First-principles data

Crystal, Symmetry, Case, Method, ΔEf [eV atom⁻¹], expt.
Fe4K13O17, "P-1, triclinic", -, r2SCAN+U, -1.44, -
TaHfLuO6, "Pc, monoclinic", -, r2SCAN, -3.58, -
Rb2AuF4, I4/mmm, -, r2SCAN, -2.10, -
chalcopyrite ZnSiAs2, -, -, r2SCAN, -0.28, formation enthalpy -92.9 kJ/mol
CsPF6Ar2, "Fm-3m, cubic", -, r2SCAN0, -2.50, -
NiCuF6, "P-1, triclinic", -, r2SCAN+U, -1.75, -
Tc2FeO4, "Imm2, orthorhombic", -, r2SCAN, -1.27, -
V4CP3, "P63/mmc, hexagonal", -, r2SCAN, -0.85, -
SeO2, P21/m, -, r2SCAN+rVV10, -0.64, SeO2 (P42/mbc): formation enthalpy -225.35 kJ/mol (298 K)
NiF3, "P21/c, monoclinic", -, r2SCAN+U, -1.82, -
Zr5Sb4, "P63/mcm, hexagonal", -, r2SCAN, -0.78, -
GaRh3MgLa, "P-6m2, hexagonal", -, r2SCAN, -0.65, -
TcBa2O4, "I4/mmm, tetragonal", -, r2SCAN, -2.57, -
ordered Ba0.5Sr0.5FeO3, "R-3m, rhombohedral", -, PBE+U, -2.16, -
Ag2RbSbTe4, "I-42m, tetragonal", -, r2SCAN+rVV10, -0.25, -
Ti2PdS4, "Cm, monoclinic", -, r2SCAN, -1.26, -
NbVO3(OH), Cc, -, r2SCAN+rVV10, -2.41, -
GaIr, "P213, cubic", -, PBE, -0.35, "GaIr (Pm-3m): formation enthalpy -86.6 kJ/mol, or -0.449 eV per atom (give or take 0.019, by direct synthesis calorimetry)"
ZnFe3, "P4/mmm, tetragonal", -, r2SCAN, 0.01, -
β-VAg3O4, -, -, r2SCAN+rVV10, -1.23, -
TaCr2O6, "P21, monoclinic", -, r2SCAN+U, -2.60, -
PbCuPd, "Cmcm, orthorhombic", -, r2SCAN, -0.10, -
Be3PbO4, "P-62c, hexagonal", -, PBE, -2.23, -
KPO3, "Pnma, orthorhombic", -, PBE, -2.25, "KPO3 (monoclinic, P21/c): formation enthalpy -1246 kJ/mol"
Cr2NiGeO6, "R3, rhombohedral", -, r2SCAN, -1.99, -
NiCsTe3, "P63/mmc, hexagonal", -, r2SCAN+rVV10, -0.45, -
ZnCdAgF5, "Pmmm, orthorhombic", no spin, r2SCAN+U, -1.97, -
CoFeCl6, P2/m, -, r2SCAN+rVV10, -1.05, -
Re3CuTe4Br2, "P-1, triclinic", -, r2SCAN+rVV10, -0.26, -
PbNi3O6, P-1, -, r2SCAN+U, -0.89, -
C2H4O2Se2, P21, -, r2SCAN+D4, -0.37, -
RuMnBr5, "Cm, monoclinic", -, r2SCAN, -0.71, -